C2H12N12O4 (C2/c): calculated and measured properties

Volume. Calculations give 9.029 Å³/atom with HSE06+D3, 8.957 Å³/atom with PET-MAD-S 1.6+D3(BJ) (machine-learned potential), 8.952 Å³/atom with r²SCAN+D4, 8.931 Å³/atom with r²SCAN+D3(BJ) and 9.124 Å³/atom with rVV10. In the lab it is 9.21 Å³/atom (173 K, diffraction).